First-principles data

ReSSe (P6_3mc, No. 186), under 3 GPa pressure; PBE+D3(BJ); unit-cell parameter a: 3.095 angstrom; c-axis length: 12.31 angstrom; crystallographic density D_x: 9.667 g cm⁻³; mean distance to the closest neighbouring atom: 2.432 angstrom; minimum distance from Se to its nearest neighbors: 2.570 angstrom; longest Se–X distance (X = first-shell neighbor): 2.570 angstrom
WMoO6 (P4mm); PBE; cell volume per atom: 14.5 A^3/atom
LiCl (F-43m, No. 216); LDA; energy per atom referenced to the I4/mmm structure: -37.00 meV/atom
SnZnO2 (P4/nmm, No. 129); rev-vdW-DF2; cell volume per atom: 17.1 A^3/atom
CrNaCsO3 (Cmcm, No. 63); PBE+U; cell volume per atom: 16.0 A^3/atom
ReVS2Se2 (P3m1, No. 156); PBE+D3(BJ); ΔH_f: -0.57 eV atom⁻¹
MnHfSr2O6 (P4/mmm, No. 123), -3% uniaxial deformation along [001]; PBE (remark: not the ground state); maximum local spin moment: 2.721 Bohr magnetons; uniaxial stress σ (positive in tension): -10.41 GPa
Pt2TiS2Se4, two-dimensional crystal, uniaxial strain of +2% parallel to the shortest primitive vector, no Poisson relaxation; SCAN; electron effective mass m*: 1.17 m₀
NaCrO2 (C2/m), +1.12% shear strain between [010] and [001]; PBE; maximum local spin moment: 2.733 Bohr magnetons; energy relative to the unstrained structure: 0.227 meV/atom; τ: 0.632 GPa
GeTeO4 (Cmmm); PBEsol; theoretical E_gap: 0.44 eV
Mg3SSeTe (P3m1, No. 156); PBEsol; lowest optical phonon frequency at Γ (imaginary shown as negative): 37.32 cm^-1; one-third of the trace of the high-frequency dielectric tensor: 4.949; long-wavelength index of refraction (isotropic average): 2.225
SnCs4S4 (P-43m, No. 215), biaxial ε_∥ = +1.2%, (001) plane; PBEsol (remark: without LO-TO splitting); highest Γ-point phonon frequency: 319 cm^-1
Sn2Cu9Au (P3m1, No. 156); SevenNet-l3i5 (machine-learned potential); C44: 19.19 GPa
CuPt-ordered In0.5Ga0.5Sb, biaxial ε_∥ = +2%, (0001) plane; PET-OMat-S (machine-learned potential) (remark: without LO-TO splitting); highest Γ-point phonon frequency: 188 cm^-1
Al4Zn3Mg3N8 (C2, No. 5); PET-OMat-S (machine-learned potential); ΔH_f: -0.74 eV atom⁻¹
TaSi3C2Ge2 (P3m1, No. 156), under 12 GPa pressure; PBE; unit-cell parameter a: 2.945 angstrom; c-axis length: 14.74 angstrom; crystallographic density D_x: 6.516 g cm⁻³; mean distance to the closest neighbouring atom: 2.098 angstrom; Ta-site bond distance averaged over the first neighbor shell: 2.084 angstrom
Be3CdS2Te2 (R3m); r2SCAN; cell volume per atom: 21.2 A^3/atom
K2Ga2S3Se (P3m1); PBE+D3(BJ); ΔH_f: -0.76 eV atom⁻¹
MnCoNiGe (F-43m); PBE; lowest optical phonon frequency at Γ (imaginary shown as negative): 184.4 cm^-1
ZrPbO3 (Amm2, No. 38), under 1.5 GPa pressure; PBE; cell volume per atom: 14.8 A^3/atom; vs observed: ZrPbO3 (Amm2) at ambient pressure: volume = 14.36 Å³/atom (diffraction)
In3PAs2 (P3m1, No. 156); r2SCAN+rVV10; Debye temperature from elastic wave velocities: 263.3 K
GaNaSeTe (R3m, No. 160); PBE+D3(BJ); lowest optical phonon frequency at Γ (imaginary shown as negative): -52.41 cm^-1
GaNiPtRe (F-43m, No. 216), constrained to the MnPtNiGa lattice; r2SCAN; mean density of states in a window of roughly ±0.2 eV centred on E_F: 0.762 states/eV per atom; average band velocity magnitude at E_F: 2.929 10⁵ m/s; near-E_F spin polarization: 27.19 %; maximum local spin moment: 1.408 Bohr magnetons
GaScO3 (R32, No. 155); PBEsol; theoretical E_gap: 3.84 eV